crystal  space group  expt.  method  volume per atom [Å^3/atom]
Ti₃VB₄CO  R3m  -  DFT (r2SCAN)  8.9
Ba₁₀Au₅Al  Fmm2  -  DFT (r2SCAN)  38.9
SnBi₃Sb₆  R3m  -  r2SCAN+rVV10  32.0
GaZr3N2  P63/mmc  -  DFT (r2SCAN)  14.7
Co3P  P4/nmm  -  DFT (r2SCAN)  11.1
YSi₃O  P3̄m1  -  DFT (r2SCAN)  18.4
AcN  Fm-3m  -  DFT (r2SCAN)  21.2
Na₂Zn₃Ge₃P₄S₄  P4̄  -  hybrid DFT (HSE06)  21.9
Be₅PtTe₆  P4₂/mmc  -  DFT (r2SCAN)  23.3
AgVP₂Se₆  P1  AgVP2Se6 (C2): volume 23.35 Å³/atom (diffraction)  r2SCAN+rVV10  23.5
Cu₂ZnBSe₃Br  Pmn2₁  -  hybrid DFT (HSE06)  20.8
Tl₅SrTiVS₈  P2₁  -  r2SCAN+rVV10  26.8